Computed values

In experiments on CdMoTeO6 (P-421m), the volume is 14.07 Å³/atom (293 K, diffraction).
Q: What does revPBE give for cadmium telluromolybdate [P-42_1m] (remark: it relaxed far from the starting structure)?
A: The volume is 17.6 Å³/atom.

Q: What does r2SCAN+D4 give for EuIrGe3 [I4mm]?
A: The volume is 19.5 Å³/atom.

Experimentally, LiInS2 (Pna21) has a volume of 22.43 Å³/atom (diffraction).
Q: What does rev-vdW-DF2 give for orthorhombic lithium indium disulfide?
A: The volume is 22.8 Å³/atom.

In experiments on LaCuO2 (R-3m), the volume is 18.10 Å³/atom (diffraction).
Task: estimate the r2SCANh result for delafossite LaCuO2 [R-3m].
Answer: volume 18.0 Å³/atom

Measurements on Ta4AlC3 (P63/mmc) find a volume of 12.64 Å³/atom (293 K, diffraction).
Task: estimate the rev-vdW-DF2 result for Ta4AlC3 [P6_3/mmc].
Answer: volume 12.8 Å³/atom

Task: estimate the PBEsol result for manganese diiodide [P-3m1].
Answer: volume 32.6 Å³/atom

When La5Si3 (I4/mcm) is measured, the volume is 28.05 Å³/atom (diffraction).
Q: What does rev-vdW-DF2 give for La5Si3 [I4/mcm]?
A: The volume is 27.3 Å³/atom.

Q: What does PBE0 give for cubic perovskite rubidium cobalt trifluoride?
A: The volume is 14.2 Å³/atom.

Measurements on MgF2 (P42/mnm) find a volume of 10.87 Å³/atom (diffraction).
Task: estimate the r2SCAN+D3 result for rutile magnesium difluoride [P4_2/mnm].
Answer: volume 10.7 Å³/atom

Experiment gives In2O3 (Ia-3) a volume of 12.94 Å³/atom (diffraction).
Q: What does HSE06 give for bixbyite indium sesquioxide [Ia-3]?
A: The volume is 13.0 Å³/atom.

Task: estimate the PBE0 result for FeGe(OH)6 [P1].
Answer: volume 7.6 Å³/atom

Task: estimate the optB86b-vdW result for MAX-phase V2GeC.
Answer: volume 11.7 Å³/atom

Experiment gives LuIr2 (Fd-3m) a volume of 17.18 Å³/atom (diffraction).
Task: estimate the BEEF-vdW result for C15 LuIr2.
Answer: volume 17.9 Å³/atom

As measured, BeH2 (Ibam) has a volume of 8.09 Å³/atom (diffraction).
Q: What does optB88-vdW give for α-beryllium dihydride?
A: The volume is 7.9 Å³/atom.

When LiOH (P4/nmm) is measured, the volume is 9.08 Å³/atom (diffraction).
Task: estimate the optB86b-vdW result for anhydrous lithium hydroxide [P4/nmm].
Answer: volume 8.9 Å³/atom

As measured, Pd3P2S8 (P-3m1) has a volume of 22.54 Å³/atom (diffraction).
Q: What does PBEsol give for palladium thiophosphate [P-3m1]?
A: The volume is 23.3 Å³/atom.

In experiments on Ba2HgS5 (Pnma), the volume is 27.67 Å³/atom (293 K, diffraction).
Q: What does vdW-DF2 give for Ba2HgS5 [Pnma]?
A: The volume is 30.3 Å³/atom.

Experimentally, NdB6 (Pm-3m) has a volume of 10.05 Å³/atom (diffraction).
Task: estimate the optB88-vdW result for neodymium hexaboride [Pm-3m].
Answer: volume 10.1 Å³/atom

Measurements on LaRu2 (Fd-3m) find a volume of 19.49 Å³/atom (diffraction).
Q: What does LDA give for cubic Laves phase LaRu2?
A: The volume is 17.9 Å³/atom.

Experimentally, Mo5Si3 (I4/mcm) has a volume of 14.17 Å³/atom (diffraction).
Q: What does HSEsol give for tetragonal Mo5Si3 [I4/mcm]?
A: The volume is 13.8 Å³/atom.

As measured, Dy4GaSbS9 (Aea2) has a volume of 21.73 Å³/atom (293 K, diffraction).
Task: estimate the r2SCAN+rVV10 result for Dy4GaSbS9 [Aea2].
Answer: volume 21.6 Å³/atom

Measurements on YSb (Fm-3m) find a volume of 29.28 Å³/atom (diffraction).
Q: What does PBE+D3 give for NaCl-type yttrium monoantimonide?
A: The volume is 28.7 Å³/atom.

Experiment gives Mg2Cu (Fddd) a volume of 18.22 Å³/atom (diffraction).
Task: estimate the BLYP result for Mg2Cu [Fddd].
Answer: volume 18.7 Å³/atom

When CaC2 (P-1) is measured, the volume is 16.32 Å³/atom (diffraction).
Task: estimate the HSE06+D3 result for calcium dicarbide [I4/mmm].
Answer: volume 15.4 Å³/atom

Experiment gives PrH2 (Fm-3m) a volume of 13.99 Å³/atom (diffraction).
Q: What does PBEsol give for praseodymium dihydride [Fm-3m]?
A: The volume is 13.9 Å³/atom.

Experimentally, TbMnO3 (Pnma) has a volume of 11.49 Å³/atom (diffraction).
Q: What does LAK give for perovskite terbium manganite?
A: The volume is 11.7 Å³/atom.

In experiments on Ca3Cr2Si3O12 (Ia-3d), the volume is 10.79 Å³/atom (diffraction).
Q: What does PBE give for Ca3Cr2Si3O12 [Ia-3d]?
A: The volume is 11.1 Å³/atom.

In experiments on Bi12GeO20 (I23), the volume is 15.82 Å³/atom (diffraction).
Task: estimate the HSEsol result for Bi12GeO20 [I23].
Answer: volume 15.5 Å³/atom

Q: What does r2SCAN+D4 give for BaV2O6·H2O [P2_12_12_1]?
A: The volume is 13.3 Å³/atom.

In the lab, Mn3B4 (Immm) shows a volume of 8.24 Å³/atom (diffraction).
Q: What does vdW-DF2 give for Mn3B4 [Immm]?
A: The volume is 8.3 Å³/atom.

Experimentally, RhGe (Pnma) has a volume of 15.01 Å³/atom (diffraction).
Task: estimate the optB88-vdW result for orthorhombic rhodium monogermanide.
Answer: volume 15.6 Å³/atom

As measured, S (R-3) has a volume of 23.56 Å³/atom (183 K, diffraction).
Q: What does rev-vdW-DF2 give for rhombohedral elemental sulfur [R-3]?
A: The volume is 22.8 Å³/atom.